Compound & Space group & System & Method & Remark & Result & experiment \\
\hline
Au$_2$Al & Pnma & - & HSEsol & - & calculated electronic band gap 0.0 eV & Au2Al (phase not stated): band gap = 0 eV (metallic, no gap) \\
RhNi$_4$CuAl$_6$ & Amm2 & neutral nickel-on-aluminum antisite defect (next to 6 Al, 6 Ni and 2 Rh), 24-atom cell, chemical potentials of the pure elements & r2SCAN & - & formation energy E$_f$ 1.4 eV & - \\
CaIrNiP2 & I-4m2 & (100) surface, 5.9 Å film & HSE06 & - & average DOS within approximately ±0.2 eV of the Fermi level 0.288 states/eV per atom & - \\
Hf$_4$C$_3$ & R$\bar{3}$m & - & r²SCAN+SOC & - & average DOS within approximately ±0.2 eV of the Fermi level 0.388 states/eV per atom & - \\
HfSe2 & Pca21 & - & WC & - & conduction-band effective mass 0.61 m_e & - \\
In$_8$Ga$_4$Sb$_5$P$_7$ & C2 & - & r2SCAN & - & hole effective mass (harmonic mean over directions) 0.085 m_e; ΔE$_{mix}$ vs. P$\bar{4}$m2 In$_2$GaP$_3$ and P$\bar{4}$m2 In$_2$GaSb$_3$ 50.60 meV/atom & - \\
Nb$_2$S$_3$ & C2/m & - & SCAN+rVV10 & doubtful: it includes the strain energy of another functional's geometry & ΔE$_f$ -1.3 eV/atom & - \\
RhNiCu$_2$ & R$\bar{3}$m & - & PBEsol & - & elastic constant C$_{12}$ 154.0 GPa; elastic constant C$_{13}$ 129.6 GPa; elastic constant C$_{33}$ 353.8 GPa; elastic constant C$_{44}$ 72.24 GPa; highest spin moment of any atom 0.351 Bohr magnetons; Poisson's ratio from the Hill-averaged bulk and shear moduli 0.320 & - \\
Y6As5Bi & C2/m & neutral O interstitial, 36-atom cell, from the pure elements & PBEsol & - & formation energy E$_f$ -1.9 eV & - \\
Ag$_6$Mo$_2$O$_7$F$_3$Cl & P3m1 & hydrogen atom occupying an oxygen lattice site (site 2 of 3), 1 out of 14 & r²SCAN+rVV10 & - & cell spin magnetic moment 1 Bohr magnetons; highest spin moment of any atom 0.471 Bohr magnetons & - \\
YHfNi & P4/nmm & - & PBEsol & - & average DOS within approximately ±0.2 eV of the Fermi level 0.944 states/eV per atom; isotropic shear modulus μ (Hill approximation) 36.96 GPa; Hill Young's modulus E$_H$ 97.96 GPa; elastic constant C$_{11}$ 148.1 GPa; elastic constant C$_{12}$ 58.24 GPa; elastic constant C$_{13}$ 69.05 GPa & - \\
HfSn2S3Se3 & R3 & - & rev-vdW-DF2 & - & calculated widest band gap in the vicinity of the Fermi level 0.384 eV; calculated gap between the highest occupied and lowest unoccupied levels 0.384 eV & - \\
cubic Hf$_3$N$_4$ & I$\bar{4}$3d & lithium atom occupying a hafnium lattice site, 1 out of 12 & r2SCAN & doubtful: the moment doesn't fit the electron count, so bands are partly filled on this k-mesh & calculated widest band gap in the vicinity of the Fermi level 1.701 eV; calculated gap between the highest occupied and lowest unoccupied levels 0.000 eV & undoped Hf3N4 (I-43d): band gap = 2.05 eV (soft X-ray absorption and emission spectroscopy) \\
Pd8AuSn2 & C2/m & - & HSE06 & doubtful: it includes the strain energy of another functional's geometry & ΔE$_f$ -0.5 eV/atom & - \\
MoRu$_2$Ni & P4/mmm & gold atom occupying a ruthenium lattice site, 1 out of 16 & PBEsol & - & average DOS within approximately ±0.4 eV of the Fermi level 0.843 states/eV per atom & - \\
In$_3$Ga$_4$As$_7$ & P1 & neutral gallium-on-indium antisite defect (site 1 of 3), 28-site supercell & HSE06 & - & calculated widest band gap in the vicinity of the Fermi level 0.719 eV; calculated gap between the highest occupied and lowest unoccupied levels 0.719 eV & - \\
1T-HfTe$_2$ & - & zinc atom occupying a hafnium lattice site, 1 out of 9 & r²SCAN+rVV10 & - & a-axis length 3.968 Å; c 6.688 Å; average distance from the dopant site to its 6 nearest neighbors 2.870 Å; change in cell volume per atom -1.386 % & - \\
NiCuSn$_2$ & P$\bar{3}$m1 & aluminum atom occupying a tin lattice site, 1 out of 18 & r2SCAN & - & ΔE$_{sub}$ 0.0 eV & - \\
Pb$_3$SnSSe$_3$ & Amm2 & neutral missing selenium atom (next to 4 Pb and 2 Sn), 32-atom cell, chemical potentials of the pure elements & PBEsol & - & formation energy E$_f$ 2.2 eV & - \\
Ca$_2$PdIn & P4/mmm & lead atom occupying an indium lattice site, 1 out of 8 & vdW-DF-cx & - & average DOS within approximately ±0.4 eV of the Fermi level 0.519 states/eV per atom & - \\
Ba$_2$SrMg & P4/mmm & lead atom occupying a magnesium lattice site, 1 out of 8 & r²SCAN+SOC & - & average DOS within approximately ±0.4 eV of the Fermi level 1.158 states/eV per atom & - \\
LaFe$_2$Si & - & (11$\bar{2}$0)-oriented slab, ~8 Å thick, indexed on the ordered crystal's axes, outermost Fe replaced by Os & MS1 & - & calculated electronic band gap 0.0 eV & - \\
Cs$_2$MoOBr$_5$ & I4mm & fluorine atom occupying an oxygen lattice site, 1 out of 4 & r2SCAN & - & cell spin magnetic moment 5 Bohr magnetons; highest spin moment of any atom 1.208 Bohr magnetons & - \\
FePt$_2$Au & - & (11$\bar{2}$0)-oriented slab, thickness ~8 Å, Ag replacing the outermost Au atoms & PBEsol & - & average DOS within approximately ±0.2 eV of the Fermi level 0.745 states/eV per atom; spin polarization near the Fermi level -38.94 %; highest spin moment of any atom 3.123 Bohr magnetons & - \\